First-principles data

compound & space group & case & experiment & theory & remark & result \\
\hline
Ba3SrNb2O9 & P-3m1 & +6.75% shear strain between [0001] and [11-20] & - & HSE06+BSE & - & binding energy of the lowest zero-momentum exciton 0.648 eV; excitation energy of the lowest-lying bright excitonic state 3.857 eV; real part of the complex refractive index at 589 nm with excitonic effects 2.202 \\
BaNiCu2 & R3m & -2% biaxial strain in the (0001) plane & - & r2SCAN meta-GGA & - & lattice constant a 4.117 Å; lattice constant c 16.28 Å; mass per unit volume 6.737 g/cm^3; mean nearest-neighbour (NN) spacing 2.547 Å; d_min(Ba–first shell) 3.007 Å; largest Ba–ligand distance in the first coordination shell 3.009 Å \\
Ba3Zn2O5 & No. 71 & - & - & DFT (PBEsol) & - & formation energy -2.06 eV per atom \\
Ga2Al4Sb5As & No. 8 & - & - & DFT-LDA & - & electron effective mass 0.06 mₑ \\
TlVF8 & No. 38 & +2% uniaxial strain along [001] & - & evGW0@r²SCAN & - & calculated E_g^dir 5.657 eV \\
Bi2RuTiO6 & No. 12 & at 16 GPa & - & r2SCAN meta-GGA & - & DOS near E_F (about ±0.2 eV) 0.296 states/eV per atom \\
KU2Te6 & Immm & +0.75% uniaxial strain along [001] & - & DFT (PBEsol) & - & magnetization M 0.42 Bohr magnetons per atom \\
Ge6HfSe8 & No. 148 & - & - & r²SCAN+rVV10 & - & hole conductivity effective mass (directional harmonic mean) 2.246 mₑ \\
Cd7Cu & No. 69 & on the lattice of Ag7Cu & - & r2SCAN meta-GGA & - & DOS near E_F (about ±0.2 eV) 0.311 states/eV per atom \\
C18H4F4N4Te4 & No. 2 & - & - & HSE06+D3 & - & atomic volume 14.4 Å^3/atom \\
NiPt & Amm2 & +0.5% uniaxial strain along [001] & unstrained Ni0.5Pt0.5 (alloy, Fm-3m): ordered moment = 0.28 μB (for Ni, magnetic diffuse neutron scattering) & r2SCAN meta-GGA & - & DOS near E_F (about ±0.2 eV) 1.072 states/eV per atom; spin polarization ratio near the Fermi energy -71.87 %; largest local magnetic moment (spin contribution) 0.974 Bohr magnetons; ΔE vs. the undeformed cell 0.072 meV atom⁻¹; uniaxial normal stress (compression negative) 0.733 GPa \\
Ru3Al2Co7 & No. 156 & - & - & DFT (PBEsol) & - & atomic volume 11.6 Å^3/atom \\
SrMgAl3 & No. 119 & - & - & SevenNet-0 (machine-learned potential) & - & atomic volume 23.8 Å^3/atom \\
CsHgN3O6 & No. 146 & -4.5% biaxial strain in the (0001) plane & - & HSE06 hybrid DFT & doubtful & hole conductivity effective mass (directional harmonic mean) 1.203 mₑ \\
TaRuCo2 & No. 139 & +0.8% biaxial strain in the (001) plane & - & LDA (VWN) & - & calculated electronic band gap 0.00 eV \\
CaPdPb4 & No. 63 & - & - & DFT-LDA & - & DOS near E_F (about ±0.4 eV) 0.491 states/eV per atom \\
C40 CrSi2 & P6222 & -1.5% biaxial strain in the (0001) plane & - & DFT (PBEsol) & - & ΔE vs. the undeformed cell 7.763 meV atom⁻¹; mean in-plane stress (negative in compression) -7.358 GPa \\
CS2 (carbon disulfide) & No. 167 & - & - & optB86b-vdW & doubtful: it includes the strain energy of another functional's geometry & formation energy 0.19 eV per atom \\
CoNi4Ru3 & No. 35 & - & - & PET-OMat-S (machine-learned potential) & - & lowest optical phonon frequency at Γ (imaginary shown as negative) 108.4 cm⁻¹ \\
CrCo & No. 62 & at 5 GPa & - & optB86b-vdW & - & DOS near E_F (about ±0.2 eV) 1.166 states/eV per atom \\
YIrGe2 & Cmcm & on the lattice of YCoGe2 & - & DFT (PBEsol) & - & mean nearest-neighbour (NN) spacing 2.513 Å; average of the 5 shortest interatomic distances from the Ir site 2.371 Å \\
Ca6STeSe4 & C2/m & - & - & r2SCAN meta-GGA & - & average of the 6 shortest interatomic distances from the Ca site 2.993 Å \\
Zr2V3Cu & No. 166 & - & - & PET-OMat-S (machine-learned potential) & - & elastic stiffness c44 43.09 GPa; VRH Poisson's ratio 0.365; aggregate compressional wave velocity V_P 5.079 km/s; transverse wave speed c_T in a polycrystalline solid 2.341 km/s; elastic-constant Debye temperature T_D 310.1 K \\
Ta3Nb3In2 & I4mm & - & - & DFT (PBEsol) & - & atomic volume 18.3 Å^3/atom \\
SbPOCl8 & No. 62 & - & - & N12-SX & - & calculated electronic band gap 3.33 eV \\
CdBe2HgTe4 & No. 121 & - & - & TPSS & - & hole conductivity effective mass (directional harmonic mean) 0.220 mₑ \\
Sr2V2O7 (strontium pyrovanadate) & No. 12 & - & Sr2V2O7 (P41): volume = 14.50 Å³/atom (diffraction) & HSE06 hybrid DFT & - & atomic volume 16.6 Å^3/atom \\
Ta3Mn2Ag & P4/mmm & - & - & PBEsol+DMFT & - & maximum long-time d-shell magnetic moment in the paramagnetic phase 0.127 Bohr magnetons; largest instantaneous d-shell moment m_inst 1.760 Bohr magnetons; m*/m_band 1.075 \\
C10H12N2O8S2 & No. 2 & -1% biaxial strain in the (001) plane & unstrained C10H12N2O8S2 (P-1): volume = 10.53 Å³/atom (diffraction) & PET-OMat-S+D3(BJ) (machine-learned potential) & - & atomic volume 10.2 Å^3/atom \\
RhCoNi2Al4 & No. 38 & - & - & PBEsol+DMFT & - & maximum long-time d-shell magnetic moment in the paramagnetic phase 0.285 Bohr magnetons; largest instantaneous d-shell moment m_inst 1.348 Bohr magnetons; m*/m_band 1.324 \\
CSe2 (carbon diselenide) & No. 60 & - & - & HSE12s & - & calculated electronic band gap 3.03 eV \\
VSi2 (vanadium disilicide) & No. 62 & - & - & optB88-vdW & - & DOS near E_F (about ±0.4 eV) 0.654 states/eV per atom \\